{"compound": "magnesium zinc sulfide Mg3Zn5S8", "space_group": "#156", "method": "DFT-PBEsol", "lowest optical phonon at the zone centre (negative if imaginary) [cm⁻¹]": 26.16, "mean lattice thermal conductivity at 300 K [W/(m K)]": 13.34, "lattice thermal conductivity across the c axis at 300 K [W/(m K)]": 15.90, "lattice thermal conductivity along the c axis at 300 K [W/(m K)]": 8.218, "mean lattice thermal conductivity at 300 K with a single isotope of each element [W/(m K)]": 13.92}
{"compound": "strontium iridium boride SrIr2B2", "space_group": "#70", "method": "r2SCAN+SOC", "volume [Å³ per atom]": 15.3, "experiment": "volume 15.19 Å³/atom (diffraction)"}
{"compound": "GaB4N4Sb", "space_group": "#44", "method": "optPBE-vdW", "volume [Å³ per atom]": 9.6}
{"compound": "KAg2SbCl6", "space_group": "#148", "method": "DFT-PBEsol", "volume [Å³ per atom]": 29.6}
{"compound": "silver indium aluminum selenide Ag3InAl2Se6", "space_group": "#82", "method": "DFT-PBEsol", "mean electron effective mass [electron masses]": 0.09}
{"compound": "SiBr3", "space_group": "#148", "system": "at 2 GPa", "method": "HSE06+D3", "change in volume [%]": -18.40}
{"compound": "copper cobalt chromium oxide Cu2CoCrO4", "space_group": "#12", "method": "DFT-HSE06", "computed band gap [eV]": 2.63}
{"compound": "Nb4S3Se5", "space_group": "#156", "method": "r2SCAN+D3(BJ)", "density of states within about 0.4 eV of the Fermi level [states/eV per atom]": 0.703}